HSE predicts that AuZn (I41/amd) has an average DOS within approximately ±0.2 eV of the Fermi level of 0.152 states/eV per atom and a mean magnitude of the group velocity on the Fermi surface of 14.30 10⁵ m/s.

r²SCAN predicts that ordered In0.5Ga0.5Ni (P4/mmm, #123) has a resistivity–mean free path product in the basal plane of 7.613 10⁻¹⁶ Ω m² and a ρ_0λ along c of 10.78 10⁻¹⁶ Ω m².

r²SCAN gives Co2VSi3 (P-4m2, #115) a V/N of 12.9 A^3/atom.

r²SCAN gives IrCu (R-3m, #166) a ρ of 16.22 g/cm³, an average nearest-neighbor distance ⟨d_NN⟩ of 2.616 Å, a lattice parameter a of 2.677 Å, a c of 12.66 Å and a mean bond length between the Ir site and its 12 nearest neighbours of 2.646 Å.

PET-OMat-S (machine-learned potential) predicts that MnIr2Ga (Fm-3m) (remark: without LO-TO splitting) has a highest-frequency Γ mode without LO–TO splitting of 232 cm^-1.

GGA-PBEsol predicts that Sr2BaCd (P4mm, #99) has an E_form of -0.16 eV atom⁻¹.

HISS predicts that NbW3 (P4/mmm, #123) (remark: without LO-TO splitting) has a highest-frequency Γ mode without LO–TO splitting of 276 cm^-1.

In the lab, V2Ta (Fd-3m) shows a volume of 15.29 Å³/atom (diffraction). DFT-LDA gives V2Ta (P-3m1) a V/N of 14.2 A^3/atom.

GGA-PBEsol gives BaLaCoS4 (I4mm, #107) a bulk elastic modulus of 66 GPa.

r²SCAN gives GaAl2B2P5 (R3m) a softest optical mode frequency at q = 0 (negative if unstable) of 75.49 cm^-1.

LAK gives PbSn4SeTe4 (I4mm, #107) a theoretical energy gap of 0.27 eV.

When unstrained WC (P-6m2) is measured, the volume is 10.32 Å³/atom (diffraction). AM05 gives α-WC (+3% biaxial strain in the (11-20) plane) a V/N of 10.7 A^3/atom.

optB86b-vdW predicts that Mn2NiSi (P4/mmm, #123) has a net magnetization of 0.93 Bohr magnetons per atom.

HSE06+D3(BJ) gives VF2Cl2 (P2/c) a theoretical energy gap of 2.29 eV.

GGA-PBEsol gives K2Li2SrP2 (R-3m, #166) a bulk elastic modulus of 9 GPa.

WC predicts that LaAgAlIn (F-43m) (remark: doubtful: it includes the strain energy of another functional's geometry) has an E_form of -0.29 eV atom⁻¹.

r²SCAN gives Y2PdRh (P4/mmm, #123) a ρ_0λ along c of 10.57 10⁻¹⁶ Ω m².

GGA-PBEsol gives BiInS3 (R-3, #148) an E_form of -0.46 eV atom⁻¹.

AM05 predicts that Ti2Bi (I4/mmm, #139) (+1% biaxial strain in the (100) plane) has an average DOS within approximately ±0.2 eV of the Fermi level of 1.261 states/eV per atom.

MACE-MPA-0+D3(BJ) (machine-learned potential) predicts that rhombohedral WS2 (+4.5% shear strain between [11-20] and [0001]) has a softest optical mode frequency at q = 0 (negative if unstable) of 276.6 cm^-1.

TASK predicts that MnCoF6 (R-3, #148) (remark: not the ground state) has a net magnetization of 0.78 Bohr magnetons per atom.

Experimentally, CuO (C2/c) has a volume of 10.13 Å³/atom (diffraction). r²SCAN+rVV10 gives rock-salt CuO a V/N of 9.1 A^3/atom.

AM05 predicts that Rb2AgZrOF5 (I4mm, #107) has a theoretical energy gap of 2.93 eV.

vdW-DF-C09 predicts that HfTaNbRu3 (P4mm, #99) has an average DOS within approximately ±0.2 eV of the Fermi level of 0.859 states/eV per atom.